First-principles data

ZnSnS2 (P4mm, No. 99) by rev-vdW-DF2 (remark: doubtful) => electronic DOS in a window of about ±0.2 eV centered on the Fermi energy 0.175 states/eV per atom
GaAlAsSb (R3m, No. 160) by PET-OMat-S (machine-learned potential) => bulk modulus K 53 GPa
IrNiGeSi (Pm, No. 6), (001)-plane biaxial strain: -2.25% by SCAN => calculated electronic band gap 0.0 eV
AlSb (F-43m), on the lattice of GaSb by PBE0 => calculated Eg^dir 3.054 eV; vs lab value: unstrained AlSb (zincblende, F-43m): smallest direct gap 2.3 eV (295 K, critical point E0, electroreflectance)
K2W3O9 (P-3m1, No. 164), uniaxial [11-20] strain of -1.5% by DFT-PBEsol => calculated electronic band gap 0.0 eV
SrAl2SnO6 (R32, No. 155) by PBE0 => calculated electronic band gap 2.8 eV
ZrSiS (P4/nmm, No. 129), (110)-plane biaxial strain: +1.6% by PW91 => strain energy Es 7.373 meV atom⁻¹, direction-averaged in-plane stress σip (positive for tension) 4.174 GPa
Mn2P2O7 (C2/m, No. 12), initial structure: C2 by DFT (LDA) (remark: not the ground state) => maximum local spin moment 4.055 μB, relative energy E_rel (reference: C2/m structure) 0.01 meV atom⁻¹
Cu2GaAl3 (Pmmm, No. 47) by PBE+D3(BJ) => electronic DOS in a window of about ±0.2 eV centered on the Fermi energy 0.303 states/eV per atom
cubic NbC by DFT-PBEsol => density 7.918 g/cm³, mean nearest-neighbor separation 2.224 Å, a-axis lattice constant 4.448 Å, average nearest-neighbor distance at the 6-coordinate Nb site 2.224 Å; vs lab value: density 7.8 g/cm³ (face-centred cubic), a = 4.477 Å (rock salt)
NiCo2Sn2 (P3m1, No. 156) by MACE-MPA-0 (machine-learned potential) => bulk modulus K 128 GPa
KScSTe (R3m, No. 160) by PET-OMat-S (machine-learned potential) => average volume per atom 28 Å³/atom
Mg2CdGe3O6 (Cm), at 6 GPa by DFT-PBEsol => average volume per atom 12 Å³/atom
LiCa2ReO6 (Fm-3m, No. 225) by HSE06@PBE => calculated electronic band gap 3.3 eV
Pb2InNbO6 (Amm2, No. 38) by DFT-PBE => electron effective mass m* 0.78 mₑ
KTiO3 (P4mm, No. 99) by PW91 => electronic DOS in a window of about ±0.2 eV centered on the Fermi energy 0.541 states/eV per atom
NiO (R-3m, No. 166) by DFT-PBE => calculated electronic band gap 0.9 eV; vs lab value: band gap 4.0 eV (powder, O K-edge x-ray emission and absorption)
TaAl (P4/mmm) by DFT-PBE => elastic tensor component C44 107.1 GPa
W2SeTe3 (P-3m1, No. 164), P-3m1 ordering, 20% unlike pairs by DFT (LDA) (remark: doubtful) => hole conductivity effective mass (directional harmonic mean) 0.643 mₑ
FePt2Ni9 (P4/mmm, No. 123), uniaxial [001] strain of -2% by DFT-PBE => average volume per atom 12 Å³/atom
SnGeN2 (Ima2, No. 46), (010)-plane biaxial strain: -3% by DFT-PBEsol => electron effective mass m* 0.26 mₑ
alpha-Si3N4 (P31c), +2.4% biaxial strain in the (10-10) plane by RPBE => calculated electronic band gap 4.7 eV; vs lab value: unstrained Si3N4 (P31c): optical gap 5.6 eV (powder, diffuse reflectance edge)
MgZnO2 (P3m1, No. 156) by r2SCAN+D4 (remark: doubtful: it includes the strain energy of another functional's geometry) => relative energy E_rel (reference: Cm structure) 0.86 meV atom⁻¹
CaSn2ZnSe4 (P4mm, No. 99), P = 2 GPa by DFT (LDA) => electronic DOS in a window of about ±0.2 eV centered on the Fermi energy 0.233 states/eV per atom
Ba3HfZr2O9 (Cmmm, No. 65), (001)-plane biaxial strain: -1.5% by DFT-PBEsol (remark: doubtful) => hole conductivity effective mass (directional harmonic mean) 1.152 mₑ
Ba2ZnS3 (Pnma), -1.5% biaxial strain in the (001) plane, other dimensions held by DFT-PBE => electron effective mass m* 0.55 mₑ
GeSi3C3Sn (Cm, No. 8), +1% (100) biaxial strain, out-of-plane dimension fixed by PET-OMat-S (machine-learned potential) => strain energy Es 3.016 meV atom⁻¹, direction-averaged in-plane stress σip (positive for tension) 3.337 GPa
SnC (P63/mmc, No. 194) by PBE+D3(BJ) (remark: doubtful) => unit-cell parameter c 8.021 Å
In4P3Sb (Amm2) by SevenNet-l3i5 (machine-learned potential) => elastic-constant Debye temperature TD 246.1 K
antifluorite Na2Te, uniaxial [111] strain of +1.6% by DFT-PBE (remark: without LO-TO splitting) => highest phonon wavenumber at q = 0 (without LO–TO splitting) 150 1/cm
La2FeAlO6 (R-3, No. 148) by PET-OMat-S (machine-learned potential) => Hill shear modulus 91.93 GPa, polycrystalline Young's modulus (Hill) 195.8 GPa, elastic tensor component C11 194.2 GPa, elastic tensor component C12 16.29 GPa, elastic tensor component C13 7.46 GPa, elastic tensor component C33 225.5 GPa
Fe2CoMn (P4/mmm, No. 123) by DFT-PBEsol (remark: without LO-TO splitting) => highest phonon wavenumber at q = 0 (without LO–TO splitting) 285 1/cm